Simulation summary

| formula | space group | case | method | remark | result | measured |
|---|---|---|---|---|---|---|
| Pb2Ge2S3Se | R-3m | - | GGA-PBEsol | - | lowest ω_opt(Γ) (< 0 if imaginary) -65.85 cm^-1 | - |
| RuRhZnSn | F-43m | - | SOGGA11 | - | E_f -0.31 eV/atom | - |
| TaTiC2 | Pmmn | - | rSCAN | doubtful: it includes the strain energy of another functional's geometry | E_f -0.96 eV/atom | - |
| TiNiGa | P-62m | - | MS-B86bl | doubtful: it includes the strain energy of another functional's geometry | E_f -0.62 eV/atom | - |
| CdHg4Te5 | I-4 | - | Stillinger-Weber (force field) | without LO-TO splitting | highest Γ-point phonon frequency 186 cm^-1 | Hg0.8Cd0.2Te (alloy, F-43m): highest zone-centre phonon = 152 cm⁻¹ (film, 300 K, far-infrared reflectivity) |
| Li3PS4 | I-43m | - | GGA-PBEsol | - | mass per unit volume 2.194 g/cm3; mean distance to the closest neighbouring atom 2.276 angstrom; lattice constant a 6.484 angstrom; avg. NN distance at the Li site (4 neighbors) 2.653 angstrom | - |
| La2PdCuGe2 | P-6m2 | at 6 GPa | HSE | - | cell volume per atom 21.3 Å3/atom | - |
| LiMg3La2Pd4 | C222 | - | GGA-PBEsol | - | bulk modulus 70 GPa | - |
| Ba2CuO2F | R-3m | +2% biaxial strain in the (0001) plane, other dimensions held | r²SCAN+D3(BJ)-ATM | - | lowest ω_opt(Γ) (< 0 if imaginary) 48.31 cm^-1; mean electronic dielectric constant ε_∞ 3.445; polarization-averaged long-wavelength refractive index 1.856; birefringence (n_e − n_o) -0.130 | - |
| barium zirconate | I4/mcm | +1.5% biaxial strain in the (001) plane | HSE06+BSE | - | n at 589 nm including e–h interaction 2.238 | - |
| Pb2SnI6 | C2/m | - | r²SCAN+rVV10 | - | mass per unit volume 5.682 g/cm3; mean distance to the closest neighbouring atom 3.208 angstrom; lattice constant a 19.28 angstrom; lattice parameter b 4.531 angstrom; cell length c 8.822 angstrom; lattice angle β of the conventional cell 100.9 degrees | - |
| Cs2NaCdF6 | Fm-3m | - | r²SCAN | - | lowest ω_opt(Γ) (< 0 if imaginary) 73.12 cm^-1 | - |